Simulation summary

According to HSE06 hybrid DFT, orthorhombic MnCuF4 (No. 65) has a net spin moment of 0.67 μB per atom.
At the DFT-LDA level, trigonal BiScPI (No. 156) shows a mean density of states in a window of roughly ±0.4 eV centred on E_F of 0.572 states/eV per atom.
At the PBE+D3(BJ) level, 2H-WSe2 (-3% uniaxial strain parallel to [0001]) shows a lattice constant a of 3.288 Å, a lattice constant c of 12.41 Å, a crystallographic density D_x of 9.773 g/cm³, a ⟨d_NN⟩ of 2.533 Å, a minimum first-shell coordination distance d_min of W of 2.533 Å and a longest W–neighbour distance in the first coordination sphere of 2.533 Å. As measured, unstrained WSe2 (P63/mmc) has a = 3.282, c = 12.96 Å (diffraction). As measured, unstrained WSe2 (hexagonal, P63/mmc) has a density of 9 g/cm³.
At the GFN1-xTB (tight binding) level, monoclinic ordered In0.5Ga0.25Al0.25N (No. 6) (+1% (010) biaxial strain) shows an energy difference ΔE with respect to the unstrained lattice of 1.419 meV/atom and an average in-plane stress (tensile positive) of 1.534 GPa.
At the r2SCAN+rVV10 level, InS (P63/mmc) (started as P63/mmc) shows a ΔE_f of -0.75 eV atom⁻¹. As measured, InS (Pnnm) has a formation enthalpy of -0.7157 eV/atom (298.15 K).
At the PBE+D3(BJ) level, orthorhombic SbSI (No. 62) shows a lattice constant a of 8.433 Å, a b-axis lattice constant of 4.056 Å, a lattice constant c of 10.10 Å, a crystallographic density D_x of 5.395 g/cm³, a ⟨d_NN⟩ of 2.711 Å and a minimum first-shell coordination distance d_min of Sb of 2.507 Å. As measured, it has a = 8.52, b = 4.1, c = 10.13 Å (diffraction, on the paper's own axes) and a density of 5.33 g/cm³ (308 K, X-ray).
At the SevenNet-0 (machine-learned potential) level, Hf3ZrN4 (Cmmm) shows a ΔE_f of -1.77 eV atom⁻¹.
At the r2SCAN meta-GGA level, tetragonal ordered CsPbBr0.5Cl2.5 (No. 139) shows a mean atomic volume of 37.3 Å3/atom.
According to HSE06@PBE, monoclinic ordered Ge0.25Si0.75O2 (No. 12) (+1% (100) biaxial strain) has a calculated lowest direct band-gap energy E_dir of 5.711 eV.
According to MACE-MPA-0 (machine-learned potential), B2 PdIn has a bulk modulus K of 105 GPa.
According to DFT (PBEsol), V9Zr (P-6m2) has a crystallographic density D_x of 6.460 g/cm³, a ⟨d_NN⟩ of 2.633 Å, a lattice constant a of 2.633 Å, a lattice constant c of 23.53 Å and an average distance from the V site to its 12 nearest neighbors of 2.704 Å.
According to PBE+D4, monoclinic ordered CuGaS1.5Se0.5 (No. 5) has a calculated energy gap of 0.52 eV. When CuGaS1.5Se0.5 (alloy, I-42d) is measured, the band gap is 2.29 eV (experimental value quoted from Samanta).
At the DFT-LDA level, tetragonal ordered In0.5Ga0.5P0.5As0.5 (No. 115) (+1.5% (001) biaxial strain) shows a minimum optical phonon frequency ω_min at the Γ point (imaginary modes negative) of 50.26 1/cm.
At the PBE+D4 level, zinc blende GaAs (No. 216) shows a Voigt–Reuss–Hill shear modulus of 42.85 GPa, an E_VRH of 106.7 GPa, an elastic constant C11 of 108.8 GPa, an elastic constant C12 of 50.35 GPa and an elastic constant C44 of 55.39 GPa. As measured, GaAs (F-43m) has a shear modulus of 46.6 GPa, a Young's modulus of 116 GPa, a C11 of 121.1 GPa, a C12 of 53.8 GPa (zincblende, 300 K, recommended value) and a C44 of 59.44 GPa (zincblende, single crystal, 298 K, adiabatic).
At the AM05 level, tetragonal CaCoNiSb2 (No. 119) shows a calculated energy gap of 0.00 eV.
At the r2SCAN meta-GGA level, orthorhombic RbYOTe (No. 25) shows a mean atomic volume of 33.7 Å3/atom.